HSE06+D3 predicts that C5H4O3 (space group P2_1/c) (at 4 GPa) has an a of 4.846 Å, a b of 5.528 Å, a c lattice constant of 14.85 Å, a density ρ of 1.877 g cm⁻³, a nearest-neighbor distance averaged over all atoms of 1.138 Å and a shortest C–neighbor distance in the first coordination shell of 1.072 Å. Measurements on C5H4O3 (P21/c) find a = 5.108, b = 5.854, c = 16.014 Å (120 K, X-ray diffraction, on the paper's own axes). HSE gives Al4B2N2As3P (space group P1) (at 15 GPa) an a of 5.770 Å, a b of 5.841 Å, a c lattice constant of 5.841 Å, a density ρ of 4.263 g cm⁻³, a nearest-neighbor distance averaged over all atoms of 1.815 Å and a shortest B–neighbor distance in the first coordination shell of 1.514 Å. r²SCAN gives MgRh6Pt (space group C2/m) (at 5 GPa) an a of 8.494 Å, a b of 3.829 Å, a c lattice constant of 7.658 Å, a density ρ of 12.52 g cm⁻³, a nearest-neighbor distance averaged over all atoms of 2.672 Å and a shortest Rh–neighbor distance in the first coordination shell of 2.656 Å. GGA-PBEsol predicts that Co5Pd (space group P4/mmm) (+1.5% isotropic strain within the (110) plane) has an a of 2.535 Å, a c lattice constant of 10.55 Å, a density ρ of 9.835 g cm⁻³, a nearest-neighbor distance averaged over all atoms of 2.436 Å, a shortest Pd–neighbor distance in the first coordination shell of 2.535 Å and a maximum first-shell Pd–neighbour separation r_max of 2.663 Å. r²SCAN predicts that PtNiSi2 (space group Pm) (-0.8% isotropic strain within the (001) plane) has an a of 5.315 Å, a b of 3.434 Å, a c lattice constant of 11.75 Å, a density ρ of 9.598 g cm⁻³, a nearest-neighbor distance averaged over all atoms of 2.329 Å and a shortest Ni–neighbor distance in the first coordination shell of 2.255 Å. r2SCAN+D3(BJ) predicts that C26H16 (space group P-1) (at 2 GPa) has an a of 6.308 Å, a b of 6.825 Å, a c lattice constant of 15.73 Å, a density ρ of 1.628 g cm⁻³, a nearest-neighbor distance averaged over all atoms of 1.157 Å and a shortest C–neighbor distance in the first coordination shell of 1.081 Å. Experimentally, C26H16 (P-1) has a = 6.292, b = 7.673, c = 16.424 Å (single crystal, 123 K, single-crystal X-ray diffraction, on the paper's own axes). r2SCAN+D3(BJ) predicts that C18H14N2S4 (space group P21/c) (-0.5% biaxial strain in the (100) plane) has an a of 8.453 Å, a b of 12.74 Å, a c lattice constant of 7.889 Å, a density ρ of 1.551 g cm⁻³, a nearest-neighbor distance averaged over all atoms of 1.250 Å and a shortest S–neighbor distance in the first coordination shell of 1.720 Å. Experimentally, C18H14N2S4 (P21/c) has a = 8.506, b = 13.054, c = 7.966 Å (295 K, X-ray diffraction, on the paper's own axes). r²SCAN predicts that Nb2WSi3C6 (space group P3m1) has an a of 3.185 Å, a c lattice constant of 16.39 Å, a density ρ of 6.064 g cm⁻³, a nearest-neighbor distance averaged over all atoms of 1.953 Å, a shortest Si–neighbor distance in the first coordination shell of 1.904 Å and a maximum first-shell Si–neighbour separation r_max of 1.931 Å. r²SCAN gives Ta7Cu6 (space group R-3m) an a of 4.961 Å, a c lattice constant of 27.34 Å, a density ρ of 14.09 g cm⁻³, a nearest-neighbor distance averaged over all atoms of 2.578 Å, a shortest Cu–neighbor distance in the first coordination shell of 2.440 Å and a maximum first-shell Cu–neighbour separation r_max of 3.014 Å. r²SCAN predicts that Hf2NbMo3 (space group R-3m) (-2% isotropic strain within the (0001) plane) has an a of 5.244 Å, a c lattice constant of 13.59 Å, a density ρ of 11.36 g cm⁻³, a nearest-neighbor distance averaged over all atoms of 2.793 Å, a shortest Nb–neighbor distance in the first coordination shell of 2.724 Å and a maximum first-shell Nb–neighbour separation r_max of 2.724 Å. HSE06+D3 predicts that Bi3S3O2 (space group I4/mmm) has an a of 3.916 Å, a c lattice constant of 42.58 Å, a density ρ of 7.681 g cm⁻³, a nearest-neighbor distance averaged over all atoms of 2.392 Å, a shortest O–neighbor distance in the first coordination shell of 2.326 Å and a maximum first-shell O–neighbour separation r_max of 2.327 Å. In the lab, it shows a = 3.967, c = 41.285 Å (diffraction). r²SCAN gives TaNbO5 (space group Immm) an a of 3.839 Å, a b of 7.722 Å, a c lattice constant of 13.07 Å, a density ρ of 6.066 g cm⁻³ and a nearest-neighbor distance averaged over all atoms of 1.931 Å. r²SCAN gives Ba2SrFe3O9 (space group P-3m1) an a of 5.524 Å, a c lattice constant of 6.756 Å, a density ρ of 6.267 g cm⁻³ and a nearest-neighbor distance averaged over all atoms of 2.110 Å. r²SCAN gives β-ZrSi (+2.25% axial strain in the [100] direction) an a of 3.859 Å, a b of 9.922 Å, a c lattice constant of 3.720 Å, a density ρ of 5.564 g cm⁻³, a nearest-neighbor distance averaged over all atoms of 2.587 Å and a shortest Si–neighbor distance in the first coordination shell of 2.431 Å. Experimentally, ZrSi (Cmcm) has a = 3.764, b = 9.917, c = 3.748 Å (diffraction, on the paper's own axes). Experimentally, unstrained ZrSi (phase not stated) has a density of 5.654 g/cm³ (X-ray). r²SCAN gives CuIr7 (space group Fm-3m) an a of 7.648 Å, a density ρ of 20.92 g cm⁻³, a nearest-neighbor distance averaged over all atoms of 2.704 Å, a shortest Cu–neighbor distance in the first coordination shell of 2.704 Å and a maximum first-shell Cu–neighbour separation r_max of 2.704 Å. r2SCAN+D3(BJ) predicts that C2I4O2Pt2 (space group C2/c) (-1.6% isotropic strain within the (010) plane) has an a of 10.49 Å, a b of 9.145 Å, a c lattice constant of 12.82 Å, a density ρ of 5.550 g cm⁻³, a nearest-neighbor distance averaged over all atoms of 1.879 Å and a shortest O–neighbor distance in the first coordination shell of 1.137 Å. HSE predicts that CaIrO3-type Al2O3 (space group Cmcm) (at 1.5 GPa) has an a of 2.642 Å, a b of 8.820 Å, a c lattice constant of 6.932 Å, a density ρ of 4.193 g cm⁻³, a nearest-neighbor distance averaged over all atoms of 1.857 Å and a shortest Al–neighbor distance in the first coordination shell of 1.856 Å. Experiment gives Al2O3 (phase not stated) at ambient pressure a density of 3.97 g/cm³ (298 K, fibers). r²SCAN predicts that PbGe2Si5 (space group Pmm2) (at 6 GPa) has an a of 3.909 Å, a b of 3.907 Å, a c lattice constant of 11.16 Å, a density ρ of 4.803 g cm⁻³, a nearest-neighbor distance averaged over all atoms of 2.373 Å and a shortest Ge–neighbor distance in the first coordination shell of 2.357 Å. r²SCAN predicts that Ti3NbCoAl5 (space group P4mm) (-3% axial strain in the [001] direction) has an a of 2.839 Å, a c lattice constant of 18.64 Å, a density ρ of 4.758 g cm⁻³, a nearest-neighbor distance averaged over all atoms of 2.699 Å, a shortest Co–neighbor distance in the first coordination shell of 2.436 Å and a maximum first-shell Co–neighbour separation r_max of 2.439 Å. GGA-PBEsol predicts that rhombohedral HoOF has an a of 3.774 Å, a c lattice constant of 18.81 Å, a density ρ of 8.584 g cm⁻³ and a nearest-neighbor distance averaged over all atoms of 2.295 Å. Experimentally, it has a = 3.804, c = 18.935 Å (powder X-ray diffraction). Experimentally, HoOF (phase not stated) has a density of 8.4 g/cm³. GGA-PBEsol predicts that ferroelectric LiTaO3 has an a of 5.144 Å, a c lattice constant of 13.78 Å, a density ρ of 7.442 g cm⁻³ and a nearest-neighbor distance averaged over all atoms of 1.945 Å. In experiments on it, a = 5.153, c = 13.781 Å (diffraction) and the density is 7450 kg/m³ (single crystal, trigonal 3m). rVV10 gives C6H20Cl2N2O10 (space group C2/c) (at 1.5 GPa) an a of 16.55 Å, a b of 7.066 Å, a c lattice constant of 13.27 Å, a density ρ of 1.835 g cm⁻³, a nearest-neighbor distance averaged over all atoms of 1.165 Å and a shortest Cl–neighbor distance in the first coordination shell of 1.466 Å. Measurements on C6H20Cl2N2O10 (C2/c) find a = 16.86, b = 7.266, c = 14.453 Å (single crystal, 150 K, single-crystal X-ray diffraction, on the paper's own axes). r2SCAN+D3(BJ) gives CH3N3O2Se (space group P-1) (at 2 GPa) an a of 5.560 Å, a b of 5.855 Å, a c lattice constant of 7.303 Å, a density ρ of 2.638 g cm⁻³, a nearest-neighbor distance averaged over all atoms of 1.265 Å and a shortest O–neighbor distance in the first coordination shell of 1.609 Å. GGA-PBEsol gives ScPt3Ge (space group P4mm) an a of 3.898 Å, a c lattice constant of 5.873 Å, a density ρ of 13.08 g cm⁻³ and a nearest-neighbor distance averaged over all atoms of 2.488 Å. GGA-PBEsol gives NiRh7Pd2 (space group C2) (-0.8% biaxial strain in the (001) plane) an a of 4.579 Å, a b of 13.26 Å, a c lattice constant of 4.633 Å, a density ρ of 12.39 g cm⁻³, a nearest-neighbor distance averaged over all atoms of 2.600 Å and a shortest Ni–neighbor distance in the first coordination shell of 2.587 Å. HSE predicts that Zn3V2O8 (space group R-3m) has an a of 6.016 Å, a c lattice constant of 13.87 Å, a density ρ of 4.883 g cm⁻³, a nearest-neighbor distance averaged over all atoms of 1.784 Å, a shortest Zn–neighbor distance in the first coordination shell of 2.038 Å and a maximum first-shell Zn–neighbour separation r_max of 2.159 Å. As measured, Zn3V2O8 (Cmce) has a density of 5000 kg/m³. r²SCAN gives InAl2 (space group P-3m1) (-3% isotropic strain within the (0001) plane) an a of 2.919 Å, a c lattice constant of 7.695 Å, a density ρ of 4.936 g cm⁻³, a nearest-neighbor distance averaged over all atoms of 2.860 Å, a shortest In–neighbor distance in the first coordination shell of 2.919 Å and a maximum first-shell In–neighbour separation r_max of 3.192 Å. GGA-PBEsol predicts that Cs2CrClBr5 (space group I4mm) (magnetic moments reversed on every other (001) plane) has an a of 7.199 Å, a c lattice constant of 10.97 Å, a density ρ of 4.399 g cm⁻³ and a nearest-neighbor distance averaged over all atoms of 2.678 Å. r²SCAN gives Cu6MgGe (space group Cmmm) (P4/mmm order) an a of 5.371 Å, a b of 5.373 Å, a c lattice constant of 7.003 Å, a density ρ of 7.859 g cm⁻³ and a nearest-neighbor distance averaged over all atoms of 2.561 Å. r²SCAN predicts that AuCoO2 (space group R-3m) has an a of 2.887 Å, a density ρ of 10.88 g cm⁻³ and a nearest-neighbor distance averaged over all atoms of 1.962 Å. r²SCAN predicts that Rh2Ir3Pt3 (space group C222) has an a of 5.462 Å, a b of 7.741 Å, a c lattice constant of 5.469 Å, a density ρ of 19.64 g cm⁻³ and a nearest-neighbor distance averaged over all atoms of 2.713 Å. r²SCAN predicts that Pd4Ag5 (space group Immm) (+1.5% isotropic strain within the (100) plane) has an a of 2.817 Å, a b of 8.664 Å, a c lattice constant of 12.08 Å, a density ρ of 10.87 g cm⁻³, a nearest-neighbor distance averaged over all atoms of 2.814 Å and a shortest Ag–neighbor distance in the first coordination shell of 2.816 Å.